DFT results

Calculations on PdCuAsO (No. 129) with r2SCAN+SOC yield a cell volume per atom of 16.5 Å³ per atom.

With DFT (LDA), we obtain for Na$_{3}$Ag$_{3}$Sb$_{2}$ (No. 166) a cell volume per atom of 23.8 Å³ per atom.

Calculations on Sn2Pb2CGe3 (Pmm2) with DFT-HSE06 yield a cell volume per atom of 26.5 Å³ per atom.

Calculations on YCo4Ga (F-43m) with DFT-HSE06 yield a cell volume per atom of 15.1 Å³ per atom.

With PET-OMAD-S (machine-learned potential), we obtain for Au$_{2}$Al$_{2}$Se$_{3}$Te (No. 5) (at 6 GPa) a cell volume per atom of 21.6 Å³ per atom.

Calculations on Mg5SSe4 (Immm) (at 2 GPa) with r2SCAN-L yield a cell volume per atom of 19.1 Å³ per atom.

Calculations on Y2CuAl (Fm-3m) with DFT-PBEsol yield a cell volume per atom of 21.9 Å³ per atom.

Calculations on Ga$_{3}$AlPAs$_{3}$ (No. 25) (-0.75% uniaxial strain along [010]) with PBEsol+D3 yield a cell volume per atom of 22.1 Å³ per atom.

Calculations on LiRhS$_{2}$ (No. 164) with PBEsol0 yield a cell volume per atom of 15.1 Å³ per atom.

With SevenNet-0 (machine-learned potential), we obtain for BaN$_{6}$ (No. 70) a cell volume per atom of 18.3 Å³ per atom.

With DFT-HSE06, we obtain for MgTaPd$_{6}$ (No. 123) a cell volume per atom of 15.2 Å³ per atom.

Calculations on Ca$_{2}$AuAs (No. 225) with PET-OMat-S (machine-learned potential) yield a cell volume per atom of 24.2 Å³ per atom.

With PET-OMAD-S (machine-learned potential), we obtain for SiSn (I212121) a cell volume per atom of 26.6 Å³ per atom.

Calculations on CuSnBi (No. 216) (at 4.5 GPa) with GAM yield a cell volume per atom of 24.3 Å³ per atom.

With DFT-PBEsol, we obtain for LuSbO$_{4}$ (No. 14) a cell volume per atom of 12.7 Å³ per atom.

Calculations on CsAgS (No. 187) with MACE-MPA-0 (machine-learned potential) yield a cell volume per atom of 30.5 Å³ per atom.

With DFT (LDA), we obtain for ScCuSi (No. 194) (-1.6% biaxial strain in the (0001) plane) a cell volume per atom of 14.8 Å³ per atom.

With DFT-r2SCAN, we obtain for HfPtSi (No. 216) a cell volume per atom of 18.6 Å³ per atom. Measurements on HfPtSi (Pnma) find a volume of 15.91 Å³/atom (diffraction).

With DFT-PBEsol, we obtain for Ca$_{2}$PdIn (No. 123) a cell volume per atom of 24.0 Å³ per atom.

Calculations on cubic Cs2MgGeCl6 (Fm-3m, no. 225) with PET-MAD-S 1.6 (machine-learned potential) yield a cell volume per atom of 28.0 Å³ per atom.

Calculations on AgInAt$_{4}$ (No. 82) (-0.8% biaxial strain in the (001) plane) with DFT-r2SCAN yield a cell volume per atom of 45.9 Å³ per atom.

Calculations on Ni$_{4}$HgSb (No. 12) with DFT-r2SCAN yield a cell volume per atom of 13.6 Å³ per atom.

Calculations on GaAl$_{2}$BN$_{4}$ (No. 82) (at 2 GPa) with DFT-PBEsol yield a cell volume per atom of 9.3 Å³ per atom.

Calculations on Al$_{3}$GaO$_{4}$ (No. 1) (+2.4% uniaxial strain along [001]) with PET-MAD-S 1.6 (machine-learned potential) yield a cell volume per atom of 14.9 Å³ per atom.

With DFT-PBEsol, we obtain for HgO (P63mc) a cell volume per atom of 17.3 Å³ per atom. As measured, HgO (Imm2) has a volume of 16.13 Å³/atom (diffraction).

With DFT-PBEsol, we obtain for KAgSe (No. 129) a cell volume per atom of 25.1 Å³ per atom. As measured, it has a volume of 25.84 Å³/atom (diffraction).

With PET-OMat-S (machine-learned potential), we obtain for Ba$_{2}$CoSn (No. 160) a cell volume per atom of 40.1 Å³ per atom.

Calculations on CoNi$_{5}$ (No. 123) with DFT-r2SCAN yield a cell volume per atom of 10.6 Å³ per atom.

Calculations on GaAg$_{3}$ (No. 221) with DFT-HSE06 yield a cell volume per atom of 17.3 Å³ per atom.

With DFT-PBEsol, we obtain for GeSiC$_{2}$ (No. 160) (at 10 GPa) a cell volume per atom of 11.0 Å³ per atom.

Calculations on InSbS$_{3}$ (No. 12) (+1% biaxial strain in the (100) plane) with PET-MAD-S 1.6+D3(BJ) (machine-learned potential) yield a cell volume per atom of 24.4 Å³ per atom.

Calculations on B11 TiAu (No. 129) with vdW-DF3-opt2 yield a cell volume per atom of 16.7 Å³ per atom. As measured, TiAu (Pm-3m) has a volume of 17.23 Å³/atom (diffraction).